First-principles data

NiCdGa4Bi4 [C222], at 4.5 GPa; DFT-PBEsol; lattice constant a 6.358 Å; b 11.38 Å; lattice constant c 6.169 Å; crystal density 9.567 g/cm3; average nearest-neighbor distance 2.665 Å; shortest Ni–neighbor distance in the first coordination shell 2.577 Å
CdSiAs2 (cadmium silicon arsenide) [P3m1]; DFT (LDA); ΔEf 0.08 eV per atom [experiment: CdSiAs2 (I-42d): formation enthalpy = -74.5 kJ/mol]
CuInS2 (copper indium sulfide) [R3m]; DFT-PBE; energy relative to the I-42d phase 82.65 meV per atom
GeSi5C6 [P31m], +0.5% biaxial strain in the (10-10) plane; DFT (LDA); average electron effective mass 0.34 m_0
hexagonal close-packed ruthenium; DFT (r2SCAN); V/N 13.6 A^3/atom [experiment: volume = 13.55 Å³/atom (diffraction)]
Ga2AlAsSb2 [P3m1], +0.5% biaxial strain in the (0001) plane; DFT (LDA); V/N 26.3 A^3/atom
Sn3Si5 [R3m]; WC (remark: doubtful: it includes the strain energy of another functional's geometry); ΔEf 0.14 eV per atom
Li2Cr2CS [P4mm]; MACE-MPA-0 (machine-learned potential); incompressibility 54 GPa
TiNbAlC [P-3m1], -3% uniaxial strain along [0001]; DFT-PBEsol; near-Fermi-level density of states (DOS, window half-width ≈ 0.4 eV) 0.363 states/eV per atom; total energy per atom referenced to zero strain 10.01 meV per atom; uniaxial stress σ (positive in tension) -7.553 GPa
Ge3Zn5O8 [Pm]; DFT-PBEsol (remark: doubtful); orientationally averaged effective hole mass (harmonic average) 1.608 m_0
ZrHfO4 [P-4m2], +1% biaxial strain in the (001) plane; DFT-PBE (remark: doubtful); lowest ω_opt(Γ) (< 0 if imaginary) 24.00 cm-1
Bi [C2/m]; WC; near-Fermi-level density of states (DOS, window half-width ≈ 0.2 eV) 0.548 states/eV per atom
CuAu-ordered copper indium diselenide; DFT-PBEsol; V/N 24.1 A^3/atom [experiment: CuInSe2 (I-42d): volume = 24.29 Å³/atom (diffraction)]
YScInN3 [P3m1], +4.5% shear strain between [11-20] and [1-100]; DFT-PBE; average electron effective mass 0.46 m_0
Cr3TiN [R-3m]; MACE-MPA-0 (machine-learned potential) (remark: doubtful); incompressibility 211 GPa
PbSi4C7 [P-6]; GFN1-xTB (tight binding); V/N 14.6 A^3/atom
TiNbCrN3 [P-3m1], P-3m1 order with 33% unlike pairs; DFT-PBEsol; theoretical electronic band gap 0.00 eV
HfZrNb2N4 [P2/m]; DFT-PBEsol; ΔEf -1.61 eV per atom
SiGe [P-3m1]; DFT (r2SCAN) (remark: doubtful: it includes the strain energy of another functional's geometry); ΔEf 0.03 eV per atom
Ni3In2PBr [R3m]; DFT (LDA); V/N 15.8 A^3/atom
NaLi7O4 [Cm]; SevenNet-l3i5+D3(BJ) (machine-learned potential); lowest ω_opt(Γ) (< 0 if imaginary) 182.6 cm-1
RhCo2 [P-6m2], +2% uniaxial strain along [0001], other dimensions held; DFT-PBE (remark: doubtful); total energy per atom referenced to zero strain 5.394 meV per atom
Sc3In2Ga3 [P-6m2], +2% uniaxial strain along [0001]; DFT (LDA); theoretical electronic band gap 0.00 eV
B2 nickel monoaluminide; DFT-PBEsol; incompressibility 175 GPa [experiment: bulk modulus = 158 GPa]